DFT-PBE predicts that a (010)-oriented TaNbP₂ surface (Cm) (film thickness 6.7 Å) has a surface energy per unit area of 2.63 J/m2.
HSE06@PBE predicts that Zr substituting for Al (4-fold site) in θ-Al2O3 (C2/m) (1 in 12) has a computed widest gap in the density of states around EF of 4.607 eV, a computed gap between the highest occupied and lowest unoccupied levels of 1.662 eV, a net μ_spin per cell of 1 Bohr magnetons and a maximum local spin moment of 0.504 Bohr magnetons. As measured, undoped Al2O3 (θ, C2/m) has a band gap of 7.4 eV.
revPBE+D3(BJ) gives a (111)-oriented L12 Mg₃Sn surface (film thickness 5.1 Å) a computed electronic band gap of 0.00 eV.
DFT-PBEsol gives the (100) surface of CoPdGe2 (Pmn21) (8.5 Å film) a surface energy per unit area of 1.68 J/m2.
PET-OMat-S (machine-learned potential) gives In₂Ga₃As₄Sb (Cm) a formation energy of -0.24 eV per atom.
DFT-r2SCAN gives the (110) surface of TaC (F-43m) (8.4 Å film) (remark: doubtful: it includes the strain energy of another functional's geometry) a surface energy per unit area of 2.41 J/m2. Measurements on TaC (phase not stated) find a mean surface energy of 1.29 J/m² (1373 K).
PBE+rVV10L gives P substituting for O in stishovite (SiO2) (P42/mnm) (under -3.6% of biaxial strain in the (001) plane, 1 in 16) a net μ_spin per cell of 1 Bohr magnetons and a maximum local spin moment of 0.389 Bohr magnetons.
DFT (LDA) gives the Mn_Cu defect (site 2 of 2) in Co₃Cu₃Cd₂N₂ (P4̄m2) (16.7% Mn-doped) a density of states within about 0.4 eV of the Fermi energy of 0.693 states/eV per atom, a spin polarisation of the electronic states near the Fermi level of -16.34 %, a net μ_spin per cell of 4.372 Bohr magnetons and a maximum local spin moment of 2.219 Bohr magnetons.
DFT (LDA) gives a two-dimensional (2D) nanosheet of SnSb₂Se₂Te₂ (R3m) (number of layers: 1) a formation energy of -0.17 eV per atom.
DFT-PBE predicts that Na3TaNb2O9 (P-3m1) has a formation energy of -2.57 eV per atom.
DFT-PBE predicts that Mg substituting for Al (site 1 of 2) in GaAl5N6 (P31m) (1 in 15) has an energy of substitution of 3.29 eV.
GLLB-SC gives silver copper sulfide (Cmcm) a computed electronic band gap of 0.95 eV. In the lab, AgCuS (room-temperature orthorhombic (beta), Cmc21) shows a band gap of 0.9 eV (optical diffuse reflectance).
DFT-PBEsol gives the P_N defect (next to 2 Cr and 4 Hf) in Hf₄CrN₅ (I4/m) (sublattice concentration 1/15) a density of states within about 0.4 eV of the Fermi energy of 0.375 states/eV per atom, a spin polarisation of the electronic states near the Fermi level of 12.99 %, a net μ_spin per cell of 6.175 Bohr magnetons and a maximum local spin moment of 2.204 Bohr magnetons.
WC gives Ge₂SSe (P2₁/m) (remark: doubtful: it includes the strain energy of another functional's geometry) a formation energy of -0.27 eV per atom.
HSE06@PBE gives YAlO3 (R-3c) a computed electronic band gap of 7.00 eV.
DFT-PBE gives a (0001)-oriented beta-tin(IV) nitride surface (P6₃/m) (film thickness 3.5 Å) a surface energy per unit area of 0.78 J/m2.